AlTlInAs3 (Cm, No. 8) by DFT (r2SCAN) => atomic volume 27.1 Å3/atom
potassium chlorostannate (Fm-3m, No. 225), at 1 GPa by DFT-PBE => atomic volume 27.9 Å3/atom; vs observed: K2SnCl6 (Fm-3m) at ambient pressure: volume 27.45 Å³/atom (diffraction)
dirubidium molybdate (C2/m, No. 12), +2.25% uniaxial strain along [100] by DFT-PBE => atomic volume 21.9 Å3/atom; vs observed: unstrained Rb2MoO4 (C2/m): volume 20.24 Å³/atom (diffraction)
Fe2PtNi (Pmmm) by DFT-PBEsol => atomic volume 12.1 Å3/atom
HfSnCu2O4 (Cm, No. 8) by rev-vdW-DF2 => atomic volume 13.6 Å3/atom
ordered Hf0.5Zr0.5ReSi (Amm2, No. 38) by PET-OMAD-S (machine-learned potential) => atomic volume 15.6 Å3/atom
LuLa5O9 (Cm, No. 8) by DFT (r2SCAN) => atomic volume 15.9 Å3/atom
GeSiN2O (P2_1, No. 4), -0.75% biaxial strain in the (100) plane by revPBE+D3(BJ)-ATM => atomic volume 12.6 Å3/atom
rock-salt InN (Fm-3m) by optB86b-vdW => atomic volume 12.8 Å3/atom; vs observed: InN (P63mc): volume 15.39 Å³/atom (diffraction)
marcasite-type ruthenium diantimonide (Pnnm, No. 58) by PET-MAD-S 1.6 (machine-learned potential) => atomic volume 21.6 Å3/atom; vs observed: volume 21.05 Å³/atom (diffraction)
HfSnO3 (R-3, No. 148), -3% biaxial strain in the (0001) plane by DFT (LDA) => atomic volume 15.5 Å3/atom
zinc metasilicate (R32, No. 155), +2% biaxial strain in the (0001) plane by DFT-PBE => atomic volume 9.5 Å3/atom; vs observed: unstrained ZnSiO3 (C2/c): volume 11.05 Å³/atom (diffraction)
TaTiSi2 (Cmmm) by BLYP => atomic volume 16.3 Å3/atom
ordered In0.5Ga0.5P (P3m1, No. 156) by DFT-PBE => atomic volume 23.6 Å3/atom
NiPdAs (P-62m, No. 189), +2.4% uniaxial strain along [11-20] by PET-MAD-S 1.6 (machine-learned potential) => atomic volume 13.9 Å3/atom
1T-platinum(IV) selenide (P-3m1, No. 164), at 1 GPa by PBE+D3(BJ) => atomic volume 19.5 Å3/atom; vs observed: PtSe2 (P-3m1) at ambient pressure: volume 20.18 Å³/atom (diffraction)